First-principles data

When SrCuRuO5 in C2/c is calculated with HSE06, the computed min. direct gap is 1.97 eV.
When InMo3N5 in P-62m is calculated with r2SCAN, the computed electronic band gap is 0.00 eV.
When the (01-18) surface of LaCrO3 in R-3c is calculated with r2SCAN+U, the surface energy γ is 1.82 J/m2.
We ran r2SCANh on MgB2C2 in Pnnm and found that its cell volume per atom is 9.2 Å³ per atom.
When Ca2MoO4 in Fd-3m is calculated with r2SCAN, the modulus of elasticity in shear is 42 GPa and the Young's modulus of elasticity is 113 GPa.
We ran r2SCAN+rVV10 on Ru2VO7 in P2_1/c and found that its E_f is -1.58 eV per atom.
When the (102) surface of PbHf2O2 in I4/mmm is calculated with r2SCAN, the surface energy γ is 1.05 J/m2.
When the (10-2) surface of high-pressure monoclinic niobium trisulphide is calculated with r2SCAN+rVV10, the surface energy γ is 0.22 J/m2.
We ran r2SCAN on Na2Zr2Sb2O in I4/mmm and found that its E_f is -1.34 eV per atom.
We ran r2SCAN+rVV10 on LaPtPO in C2/c and found that its net spin moment is 0.00 μ_B/atom.
When ZrGeO4 in I41/a is calculated with HSE06, the cell volume per atom is 10.4 Å³ per atom. As measured, ZrGeO4 (I41/a) has a volume of 10.41 Å³/atom (diffraction).
When Zr6Ta2WTc7C8 in Pmm2 is calculated with r2SCAN, the net spin moment is 0.00 μ_B/atom.
When Hf2Ti2Pd in I4/mmm (without spin polarization) is calculated with r2SCAN, the modulus of elasticity in shear is 42.6 GPa and the Young's modulus of elasticity is 115 GPa.
When Y2CoSnO6 in P2_1/m is calculated with r2SCAN+U+rVV10, the E_f is -2.82 eV per atom.
We ran r2SCAN on In2IrO5 in P-1 and found that its E_f is -1.34 eV per atom.
When VCuSi in P-62m is calculated with r2SCAN, the net spin moment is 0.61 μ_B/atom.
When GeSeS in P-4 is calculated with r2SCAN+rVV10, the bulk modulus is 25 GPa.
When Zr3MoN6 in R3 is calculated with r2SCAN, the computed min. direct gap is 1.96 eV.
We ran r2SCAN on Mn2TeO6 in Pbcn and found that its E_f is -1.56 eV per atom.
We ran an optimally tuned hybrid (PBE-based) on rubidium polyphosphate (RbPO3) in Cmcm and found that its tuned short-range exact-exchange admixture is 37.9 % and its WF spread Ω for the orbital used to tune the hybrid is 1.05 Å².
We ran r2SCAN on Sr2Fe5Pt12 in R-3m and found that its computed electronic band gap is 0.00 eV.
We ran r2SCAN on half-Heusler VFeSb and found that its bulk modulus is 66 GPa.
When PrCuO3 in Imma is calculated with r2SCAN+U (remark: 4f moments left out), the highest magnetic moment on any atom is 0.80 μB, the J_s is 0.00 T and the energy of the lowest non-ferromagnetic order relative to the ferromagnetic state is -195 meV per magnetic atom.
We ran r2SCAN+rVV10 on CrIr2O7 in Immm and found that its E_f is -1.18 eV per atom.